crystal	space group	system	theory	remark	result	lab value
chromium titanium aluminum carbide (TiCr$_{2}$AlC$_{2}$)	#194	-	DFT (r2SCAN)	-	net magnetic moment μ 0.5 μB per atom	-
TiTaMo5	Fmm2	-	MACE-MPA-0 (machine-learned potential)	-	ΔE$_{f}$ -0.1 eV atom⁻¹	-
Co4CuSe8	F-43m	-	PET-OMat-S (machine-learned potential)	-	mean atomic volume 19 Å³ per atom	-
C$_{10}$H$_{2}$I$_{2}$O$_{2}$S$_{2}$	#14	under 1.5 GPa	CHGNet 0.3.0+D3(BJ) (machine-learned potential)	doubtful: it relaxed to a cell whose proportions differ from the given one's by over 8%	lowest Γ-point phonon frequency excluding acoustic modes (imaginary reported as negative) -26.95 cm⁻¹	-
Ti$_{2}$WPt$_{3}$	#156	under 12 GPa	r2SCAN-L	-	computed E$_{g}$ 0.0 eV	-
MnPt$_{2}$Al	#65	-	PET-OMat-S (machine-learned potential)	not the ground state; without LO-TO splitting	highest optical phonon frequency at Γ 274 cm⁻¹	-
ZrSi$_{5}$C$_{6}$	#115	-	MN12-SX	-	computed E$_{g}$ 1.6 eV	-
HfTi$_{5}$Ga$_{2}$O$_{2}$	#38	-	DFT (PBEsol)	-	mean atomic volume 14 Å³ per atom	-
Pt3Ni4Cu	I4/mmm	at 15 GPa	rVV10	doubtful	net magnetic moment μ 0.4 μB per atom	-
wurtzite-stannite copper cadmium germanium sulfide	#31	-	hybrid DFT (HSE06)	-	computed E$_{g}$ 1.8 eV	band gap 2.05 eV (orthorhombic wurtzite-like, quoted from earlier experiment)
BaSr$_{2}$Ag$_{3}$O$_{6}$	#12	-	SOGGA	-	mean atomic volume 15 Å³ per atom	-
Mg$_{4}$ZnSe$_{5}$	#160	-	PET-OMAD-S (machine-learned potential)	-	ΔE$_{f}$ -1.1 eV atom⁻¹	-
C2N2S	Pbca	+1% biaxial strain in the (100) plane	GW (G0W0 from PBE)	-	computed lowest direct bandgap 6.798 eV	-
CeZnPb	#194	-	DFT (r2SCAN)	doubtful: it includes the strain energy of another functional's geometry	ΔE$_{f}$ -0.4 eV atom⁻¹	-
Cs$_{3}$RhF$_{6}$	#148	-	DFT (r2SCAN)	-	mean atomic volume 21 Å³ per atom	-
Fe$_{4}$NiGa$_{2}$	#166	ε$_{biax}$ = -0.75% in the (0001) plane	DFT (r2SCAN)	-	mean atomic volume 12 Å³ per atom	-
Sr2CaRhS6	P21/c	-	DFT (PBEsol)	-	bulk modulus 57 GPa	-
Mg$_{2}$AgF$_{5}$	#63	ε$_{biax}$ = +2% in the (001) plane	hybrid DFT (HSE06)	-	cell parameter a 3.974 Å; lattice constant b 10.52 Å; c-axis length 9.943 Å; mass density 4.018 g/cm³; mean nearest-neighbour distance 2.055 Å; shortest bond length from Ag to its first coordination sphere 2.436 Å	-
Ba$_{3}$GeO	#221	-	DFT (PBEsol)	-	mean atomic volume 30 Å³ per atom	-
Co2CuNi2Al5	Amm2	-	DFT (r2SCAN)	-	D(E) averaged from about 0.2 eV below to about 0.2 eV above E$_{F}$ 0.420 states/eV per atom	-
Ti$_{4}$PbC$_{2}$Se	#187	in the unit cell of Zr$_{4}$PbC$_{2}$Se	PBEsol+DMFT	-	maximum long-time d-shell magnetic moment in the paramagnetic phase 0.141 μ_B; maximum equal-time d-shell moment 1.580 μ_B; ratio of the quasiparticle effective mass to the band mass 1.184	-
Ru$_{6}$Ge$_{2}$Si	#189	-	rMS-RPBEl	-	D(E) averaged from about 0.2 eV below to about 0.2 eV above E$_{F}$ 1.210 states/eV per atom	-
CsVAs2O7	C2	+3% biaxial strain in the (010) plane	hybrid DFT (HSE06)	-	computed E$_{g}$ 3.3 eV	-
NiFe$_{6}$Ge$_{6}$	#71	-	SOGGA	-	net magnetic moment μ 0.8 μB per atom	-